Calculated properties

compound; symmetry; system; method; remark; average volume per atom [Å³/atom]; experimental value
In₅PAs₂Sb₂; R3m; +1% biaxial strain in the (0001) plane; MACE-MPA-0 (machine-learned potential); -; 31.9; -
NiGa₂O₄; Imma; -; PBE+U; -; 10.5; -
LaGdCuO₄; I4mm; -; DFT (PBE); -; 13.8; -
SnGeSi₂O₈; P2/m; -1.2% biaxial strain in the (001) plane; MACE-MPA-0+D3(BJ) (machine-learned potential); -; 9.3; -
Sb₂RuFeO₆; R3; -; DFT (PBEsol); -; 12.2; -
Mo3ReS8; P-6m2; +3% biaxial strain in the (0001) plane; PBE+D3(BJ); -; 18.0; -
ZrTi₃Si₂Ge₂; Pmm2; -; DFT (PBE); -; 16.4; -
KNbO3; Pm-3m; -; CHGNet 0.3.0 (machine-learned potential); -; 13.4; KNbO3 (P4mm): volume = 12.98 Å³/atom (diffraction)
HfRuTi₂O₈; C2/m; -; MACE-MPA-0 (machine-learned potential); -; 11.3; -
GeSb₂Se₄; I4̄m2; at 1 GPa; MACE-MPA-0 (machine-learned potential); -; 26.0; -
Ti2CdSi; P4/mmm; -; r2SCAN meta-GGA; -; 16.4; -
GaAl₂; I4/mmm; -; MACE-MPA-0 (machine-learned potential); -; 16.9; -
Na₂ZnBr₄; Pnma; -; PET-OMat-S (machine-learned potential); -; 31.4; volume = 29.81 Å³/atom (diffraction)
Hf₂W₂AlC₃; P3̄m1; -1.5% biaxial strain in the (0001) plane; DFT (PBE); -; 13.1; -
CsNaCd₈Bi₆; Pmmm; -; DFT (PBE); -; 33.6; -
NbW2MoS8; Pmm2; +1% biaxial strain in the (010) plane; GFN1-xTB (tight binding); -; 17.3; -
SiTa; I4̄m2; -; DFT-LDA; -; 16.1; -
Sr₂HfTiO₆; I4/m; +3% biaxial strain in the (110) plane; MACE-MPA-0 (machine-learned potential); -; 13.6; -
B3P2As; Imm2; -; GFN1-xTB (tight binding); -; 12.3; -
Ru2CoNiSi8; C2/m; -1% biaxial strain in the (001) plane; MACE-MPA-0 (machine-learned potential); -; 14.0; -
Ru; Fm-3m; -; GFN1-xTB (tight binding); -; 14.0; Ru (P63/mmc): volume = 13.57 Å³/atom (diffraction)
Zn₅S₄Te; I4̄m2; -; DFT-LDA; -; 20.2; -
PtNi3Si4; Pm; +1.5% biaxial strain in the (001) plane; GFN1-xTB (tight binding); doubtful: it relaxed to a cell whose proportions differ from the given one's by over 8%; 14.7; -
Cr₂In; I4/mmm; -; PET-MAD-S 1.6 (machine-learned potential); -; 14.6; -